First-principles data

When Ca3ZnO (Pm-3m, No. 221) is calculated with HSE06 hybrid DFT, the atomic volume is 22.7 A^3/atom.
When Y3GaO6 (Cmc21, No. 36) is calculated with HSE06 hybrid DFT, the a is 8.831 Å, the lattice parameter b is 11.09 Å, the c lattice constant is 5.392 Å, the calculated density is 5.442 g/cm^3, the average distance from each atom to its closest neighbor is 2.027 Å and the min. Y–1NN distance is 2.188 Å. When Y3GaO6 (Cmc21) is measured, a = 8.843, b = 11.098, c = 5.398 Å (powder, 295 K, X-ray diffraction, on the paper's own axes).
We ran PBEsol+D3 on CuAgF2 (Pmma) (remark: doubtful: it relaxed to a cell whose proportions differ from the given one's by over 8%) and found that its density of states within about 0.2 eV of the Fermi energy is 0.540 states/eV per atom.
When CrSeSO8 (Cm, No. 8) is calculated with r2SCAN+D3(BJ), the maximum local spin moment is 2.242 μ_B.
When Ni6AgAuZn4 (I4/mmm, No. 139) (in the unit cell of Pd6AgAuZn4) is calculated with HSE06 hybrid DFT, the calculated energy gap is 0.00 eV.
We ran HSE06 hybrid DFT on Ti2ZrMoS8 (P2/m, No. 10) (remark: doubtful: it includes the strain energy of another functional's geometry) and found that its E_f is -1.26 eV atom⁻¹.
We ran PET-OMAD-S+D3(BJ) (machine-learned potential) on C10H12N2O8S2 (P-1, No. 2) (at 1 GPa) and found that its min. optical phonon freq. at Γ (imag. as negative) is 46.94 1/cm.
We ran PET-OMat-S (machine-learned potential) on Rh2BiAsS2 (P21, No. 4) and found that its bulk modulus B is 117 GPa.
We ran PBE0 on GeTeF6 (R-3) and found that its calculated energy gap is 2.89 eV.
When delta-Gd6UO12 is calculated with TASK, the maximum local spin moment is 6.742 μ_B.
When Zr3Rh2Ga4 (P-6) (at 16 GPa) is calculated with DFT (PBEsol), the calculated energy gap is 0.00 eV.
When TiFeRhGe (F-43m, No. 216) is calculated with DFT (PBEsol), the calculated density is 8.930 g/cm^3, the average distance from each atom to its closest neighbor is 2.564 Å, the a is 5.922 Å and the average distance from the Ti site to its 8 nearest neighbors is 2.564 Å.
When InTe2 (Cmcm, No. 63) is calculated with rVV10, the a is 4.437 Å, the lattice parameter b is 13.73 Å, the c lattice constant is 6.314 Å, the calculated density is 6.387 g/cm^3, the average distance from each atom to its closest neighbor is 3.052 Å and the shortest In nearest-neighbor distance is 3.035 Å.
When Rb2MnCl6 (Fm-3m, No. 225) (tetrahedral spin order) is calculated with DFT (PBEsol), the average distance from each atom to its closest neighbor is 2.528 Å.
We ran DFT-LDA on BeZn3S3Se (P3m1, No. 156) and found that its average electron effective mass is 0.19 m_e.
When zincblende cadmium selenide (uniaxially strained by +1.5% along [111]) is calculated with PET-OMAD-S (machine-learned potential), the atomic volume is 28.3 A^3/atom. As measured, unstrained CdSe (P63mc) has a volume of 28.05 Å³/atom (diffraction).
When LiLu2OsO6 (P21/c, No. 14) is calculated with SevenNet-0 (machine-learned potential), the bulk modulus B is 94 GPa.
When Au4Ag2Cd3 (C2/m, No. 12) is calculated with DFT (PBEsol), the calculated density is 13.77 g/cm^3, the average distance from each atom to its closest neighbor is 2.816 Å, the a is 9.517 Å, the lattice parameter b is 2.908 Å, the c lattice constant is 11.96 Å and the β angle of the conventional unit cell is 102.4 °.
When Fe5Hg (Cmmm, No. 65) is calculated with MACE-MPA-0 (machine-learned potential), the E_f is 0.27 eV atom⁻¹.
When Cu4Ag3Sn3 (P3m1, No. 156) ((0001) biaxial strain, ε = -4.5%) is calculated with DFT (PBEsol), the calculated energy gap is 0.00 eV.
When antiperovskite Ba3SnO (Pm-3m) (+1.2% biaxial strain in the (110) plane) is calculated with DFT-LDA, the elastic strain energy is 1.990 meV atom⁻¹ and the mean in-plane stress (negative in compression) is 1.023 GPa.
When C4H4N8O2 (P21/c, No. 14) (at 1.5 GPa) is calculated with HSE06+D3(BJ), the calculated energy gap is 3.40 eV.
When Rb3TcO4 (I-42m, No. 121) (uniaxially strained by +1% along [100]) is calculated with HSE06 hybrid DFT, the calculated energy gap is 2.26 eV.
When Ba2SrPbTe4 (P2/m, No. 10) is calculated with SCAN, the E_f is -1.59 eV atom⁻¹.
When Sr2Ca2Sb2Se (I4/mmm, No. 139) (in the unit cell of Ba2Ca2Sb2Se) is calculated with DFT (PBEsol), the calculated smallest valence-to-conduction band gap at the same k-point is 0.986 eV.
We ran PET-OMat-S (machine-learned potential) on V2RhNi (P4/mmm, No. 123) and found that its elastic constant C44 is 116.7 GPa, its Poisson's ratio (Voigt–Reuss–Hill average) is 0.321, its isotropic aggregate V_P is 6.051 km/s, its polycrystalline shear wave velocity is 3.104 km/s and its Debye temperature from elastic wave velocities is 441.6 K.
We ran DFT (PBEsol) on CsAcTe2 (P63/mmc, No. 194) and found that its elastic constant C33 is 39.79 GPa, its elastic constant C44 is 15.55 GPa, its Poisson's ratio (Voigt–Reuss–Hill average) is 0.274, its isotropic aggregate V_P is 2.718 km/s, its polycrystalline shear wave velocity is 1.517 km/s and its Debye temperature from elastic wave velocities is 142.1 K.
We ran r2SCAN+rVV10 on mercury(II) cyanamide (P21/c, No. 14) and found that its a is 5.473 Å, its lattice parameter b is 7.031 Å, its c lattice constant is 6.705 Å, its calculated density is 6.631 g/cm^3, its average distance from each atom to its closest neighbor is 1.443 Å and its β angle of the conventional unit cell is 110.9 °. When it is measured, a = 5.552 Å (diffraction by Liu et al., on the paper's own axes).
When Ta3W2Mo (Cmmm, No. 65) is calculated with DFT (PBEsol), the E_f is -0.13 eV atom⁻¹.
We ran SCAN on MoAl5 (R-3c) and found that its density of states within about 0.4 eV of the Fermi energy is 0.268 states/eV per atom.
We ran DFT (PBEsol) on Ba2CoCuN (P4/mmm, No. 123) and found that its atomic volume is 21.9 A^3/atom.
We ran r2SCAN meta-GGA on BST50 (R3m, No. 160) and found that its average electron effective mass is 0.82 m_e.